| crystal | space group | system | theory | volume per atom [Å3/atom] | expt. |
|---|---|---|---|---|---|
| ZrTiS₄ | P4̄m2 | - | GFN1-xTB (tight binding) | 19 | - |
| Sn₂Ge₅C | P3m1 | - | GFN1-xTB (tight binding) | 23 | - |
| L12 Ag₃Au | Pm3̄m | - | DFT (PBE) | 18 | - |
| As₄S₃Se₃ | Cm | under biaxial strain of -1.5% in the (100) plane | PBE+D3(BJ) | 21 | - |
| GeTiO₄ | Cmmm | - | SevenNet-l3i5+D3(BJ) (machine-learned potential) | 10 | - |
| AuPdSn₂ | P3̄1m | P = 4 GPa | DFT (PBE) | 21 | - |
| K₂NaAlF₆ | Fm3̄m | under biaxial strain of +3% in the (110) plane | PET-OMat-S (machine-learned potential) | 15 | unstrained K2NaAlF6 (Fm-3m): volume = 13.36 Å³/atom (diffraction) |
| B2 FeCo | - | - | DFT (PBEsol) | 11 | volume = 11.66 Å³/atom (diffraction) |
| CdMgSSe | R3m | - | PW91 | 26 | - |
| CsMgF₃ | Pm3̄m | - | DFT (PBEsol) | 15 | - |
| TaNb₂N₃ | Amm2 | [100] axis strained uniaxially by +1.5% | DFT (PBEsol) | 11 | - |
| AgPd₂Sn | F4̄3m | - | DFT (PBE) | 17 | - |
| Cd₅S₂SeTe₂ | R3m | [0001] axis strained uniaxially by -2.25% | r2SCAN meta-GGA | 30 | - |
| AuCdPb₈ | C222 | - | DFT (PBEsol) | 29 | - |
| Hf4ZrW3C8 | Cm | -2.4% biaxial strain in the (001) plane | SevenNet-0 (machine-learned potential) | 12 | - |
| fcc Al | - | under biaxial strain of -1% in the (001) plane | r2SCAN meta-GGA | 16 | unstrained Al (Fm-3m): volume = 16.41 Å³/atom (diffraction) |
| cubic perovskite SrCoO₃ | - | under biaxial strain of -1% in the (001) plane | DFT (PBEsol) | 11 | unstrained SrCoO3 (Pm-3m): volume = 11.23 Å³/atom (diffraction) |
| NiWO4 | P2/c | +0.75% biaxial strain in the (001) plane | r2SCAN meta-GGA | 11 | unstrained NiWO4 (P2/c): volume = 10.65 Å³/atom (diffraction) |
| AgIn | P4/mmm | +3.6% biaxial strain in the (001) plane | revPBE+D3(BJ) | 20 | - |
| PbTiO2Se | Pmm2 | - | DFT (PBEsol) | 18 | - |
| Ti₃CN₂ | Immm | under biaxial strain of -2.4% in the (001) plane | PET-OMAD-S (machine-learned potential) | 9 | - |
| HfMn₂ | P6₃/mmc | - | PET-MAD-S 1.6 (machine-learned potential) | 14 | volume = 14.79 Å³/atom (diffraction) |
| δ′-NbN | - | [11̄00] axis strained uniaxially by -0.8% | r2SCAN meta-GGA | 11 | unstrained NbN (P63/mmc): volume = 10.55 Å³/atom (diffraction) |
| K₄ScTaCl₁₂ | R3̄m | - | DFT (PBEsol) | 28 | - |